First-principles data

PBEsol gives the (010) surface of SnS (Pnma) (4.0 Å film) an IP of 5.17 eV. Measurements on SnS (Pnma) find an ionisation energy of 4.71 eV (single crystal, 300 K, XPS).

PBEsol predicts that CuPt-ordered InAs0.5Sb0.5 (#160) has a density of states within about 0.4 eV of the Fermi energy of 0.055 states/eV per atom.

r2SCAN gives a Be substitutional on Li in orthorhombic LiCr3O8 (#58) (1 in 4) (remark: not the ground state) a unit-cell parameter a of 6.237 Å, a b of 8.087 Å, a unit cell dimension c of 5.476 Å and a volume change per atom of -0.695 %.

PBEsol predicts that tetragonal ordered Rb2Se0.5S0.5 (#123) has an excess enthalpy over a mechanical mixture of Fm-3m Rb2Se and Fm-3m Rb2S of 2.703 meV atom⁻¹.

HSE06@PBE predicts that the (11-20) facet of trigonal magnesium germanium nitride (MgGeN2) (#156) (9.6 Å film) has a calculated minimum direct band gap of 2.068 eV. Experiment gives MgGeN2 (Pna21) a band gap of 4.28 eV (film, optical transmittance).

PBE gives orthorhombic KRb3NiHgO4 (#38) a V/N of 23.9 A^3/atom.

AM05 predicts that cubic Zr4Ru2N (#227) has a calculated occupied-unoccupied gap of 0.000 eV.

BLYP gives the (11-20) facet of rhombohedral rhodium trifluoride (RhF3) (#167) (4.9 Å film) (remark: doubtful: it includes the strain energy of another functional's geometry) a surface formation energy of 1.00 J/m2.

PET-MAD-S 1.6 (machine-learned potential) predicts that orthorhombic TiPtSi2 (#31) has a VRH shear modulus G of 52.70 GPa and a polycrystalline Young's modulus (Hill) of 141.4 GPa.

PBE+rVV10L predicts that a neutral Ta-on-W antisite in TaWS2Se2 (P3m1) (24-atom cell) (remark: doubtful) has a density of states within about 0.4 eV of the Fermi energy of 0.467 states/eV per atom.

MACE-MPA-0 (machine-learned potential) gives tetragonal ordered ZnSe0.8Te0.2 (#119) a V/N of 24.9 A^3/atom.

PBE gives an Al substitutional on Sc in rock-salt scandium nitride (#225) (1 in 16) a substitution energy of 2.31 eV.

PBE predicts that hexagonal Hf5Ge3 (#193) has a density of states within about 0.4 eV of the Fermi energy of 0.517 states/eV per atom.

PBE gives the (001) surface of TaW2 (Fmmm) (20.3 Å film) a density of states within about 0.2 eV of the Fermi energy of 0.534 states/eV per atom.

PBE gives a neutral Ni vacancy in C15 CaNi2 (Fd-3m) (24-atom cell) a density of states within about 0.4 eV of the Fermi energy of 0.790 states/eV per atom.

rSCAN predicts that a slab model of the (110) surface of aluminum nitride (AlN) (about 11 Å thick, with Ga for the outermost Al) has an E_vac − E_CBM of 3.42 eV.